SiO₂ (silica), (0001) surface slab, about 7 Å thick, with S for the outermost O by GGA-PBE → theoretical VBM–CBM gap 2.81 eV
trigonal BaCd₂SbBi (P3m1, No. 156), (11-20) slab, 7.4 Å film by GGA-PBE → theoretical VBM–CBM gap 0.24 eV
W2MoS3Se3 (Cm), sheet, 2 layers by HSE06@PBE → theoretical VBM–CBM gap 1.73 eV
monoclinic CaH₄CdO₄ (P2/m, No. 10) by PBE+D3(BJ) → theoretical VBM–CBM gap 2.67 eV
α-Sn (Fd-3m), (001) surface, 9.8 Å film, hydrogen-capped by GGA-PBE → theoretical VBM–CBM gap 0.53 eV [observed: bulk Sn (α (gray tin), Fd-3m): band gap = 0.0 eV (zero-gap)]
trigonal Sc₂AlRu₃ (P-3m1, No. 164) by GGA-PBE → theoretical VBM–CBM gap 0.00 eV
Cu3Au-type Ag₃Au by GGA-PBE → theoretical VBM–CBM gap 0.00 eV
tetragonal TiVMnFe (P4mm, No. 99) by GGA-PBE → theoretical VBM–CBM gap 0.00 eV
rhombohedral Sb₂Se₂Te (R3m, No. 160), 2D sheet, 1 layer by HSE → theoretical VBM–CBM gap 1.11 eV
CdCl2 (P-4m2) by r2SCAN+D3(BJ) → theoretical VBM–CBM gap 3.50 eV [observed: CdCl2 (R-3m): band gap = 6.4 eV (single crystal, near-normal-incidence reflectance)]
MgO (magnesium oxide) by PBE+D3(BJ) → theoretical VBM–CBM gap 4.62 eV [observed: band gap = 7.6 eV]
cubic In₃SbS₄ (I-43m, No. 217) by WC → theoretical VBM–CBM gap 0.55 eV
β-MoB (Cmcm), (001) surface, 6.1 Å film by PW91 → theoretical VBM–CBM gap 0.00 eV [observed: bulk MoB (β, Cmcm): band gap = 0 eV (metallic, no gap)]
rhombohedral ZnSiN₂ (zinc silicon nitride) (R-3m, No. 166), (11-20) slab, 5.6 Å film by GGA-PBEsol → theoretical VBM–CBM gap 1.10 eV
PbSnSb2 (R3m), (11-20) surface, 8.3 Å film by LDA → theoretical VBM–CBM gap 0.00 eV
orthorhombic BaSi (barium monosilicide) (Cmcm, No. 63), (100) slab, 12.3 Å film by GGA-PBEsol → theoretical VBM–CBM gap 0.00 eV
orthorhombic AsNbO₄ (Pmn2₁, No. 31) by HSE06@PBE → theoretical VBM–CBM gap 4.09 eV
In2GaAs3 (P3m1), (11-20) surface, 8.4 Å film by PBE+D3 → theoretical VBM–CBM gap 1.11 eV
monoclinic W₂Mo₃S₃Se₇ (Cm, No. 8) by r2SCANh → theoretical VBM–CBM gap 1.47 eV
Li3AuH4O4 (Cm), sheet, 1 layer by PBE+D3(BJ) → theoretical VBM–CBM gap 1.05 eV
Sb (antimony), (0001) surface slab, about 7 Å thick by GGA-PBEsol → theoretical VBM–CBM gap 0.00 eV
monoclinic Al₃InP₂Sb₂ (Cm, No. 8), (010) slab, 6.3 Å film by HSEsol → theoretical VBM–CBM gap 0.91 eV
In (indium), (111) surface slab, about 9 Å thick, with W for the outermost In by revPBE → theoretical VBM–CBM gap 0.00 eV
tetragonal Cs₂TiBrICl₄ (I4mm, No. 107), (100) slab, 3.7 Å film by B3LYP → theoretical VBM–CBM gap 3.09 eV
trigonal Mg₂Zn₂S₃Se (P3m1, No. 156), (11-20) slab, 3.9 Å film by GGA-PBEsol → theoretical VBM–CBM gap 2.90 eV
trigonal Li₄Se₃S (P3m1, No. 156) by GW (G0W0 from PBE) → theoretical VBM–CBM gap 1.32 eV
ZnCl2 (Pna21), (010) surface, 15.6 Å film by HSE06@PBE → theoretical VBM–CBM gap 5.10 eV
trigonal Na₃Sc₃Ag₆As₄P₂ (P321, No. 150) by GGA-PBE → theoretical VBM–CBM gap 0.00 eV
monoclinic HfTi (Cm, No. 8), (010) slab, 9.2 Å film by GGA-PBEsol → theoretical VBM–CBM gap 0.00 eV
orthorhombic HfTiB₄ (Immm, No. 71) by RPBE → theoretical VBM–CBM gap 0.00 eV
RbC₂N₃, (100) surface slab, about 9 Å thick, with P for the outermost N by PBE0@PBE → theoretical VBM–CBM gap 4.53 eV
marcasite-type iron diphosphide by r2SCAN+rVV10 → theoretical VBM–CBM gap 0.65 eV [observed: band gap = 0.4 eV (C18)]